First-principles data

C₁₈H₄Cl₄As₄S₄ [P1̄] by r²SCAN+D3(BJ) => calculated smallest direct gap 0.985 eV
PdMnP [Pmmn], spins parallel by DFT-PBEsol => volume 12.8 Å³ per atom
NaSeO4 [P-1] by DFT-HSE06 => calculated smallest direct gap 5.144 eV
willemite-type Zn₂GeO₄, -2% uniaxial strain along [0001] by PET-OMAD-S+D3(BJ) (machine-learned potential) (remark: without LO-TO splitting) => highest zone-center phonon frequency 785 cm⁻¹ [measured: unstrained Zn2GeO4 (R-3): highest zone-centre phonon = 802 cm⁻¹ (micro-Raman)]
Hg₆PbCdSe₈ [Pm] by DFT-PBEsol => volume 30.0 Å³ per atom
GeMg₄O₅ [I4/mmm] by DFT-HSE06 (remark: doubtful: it includes the strain energy of another functional's geometry) => formation energy -2.27 eV per atom
RuMo₃Nb₄ [Pmmm] by DFT-r2SCAN => density of states within about 0.2 eV of the Fermi level 0.561 states/eV per atom
C₁₀H₁₀Cl₂CdN₆O₂ [P1̄], at 3 GPa by HSE06+D3(BJ) => calculated band gap 3.55 eV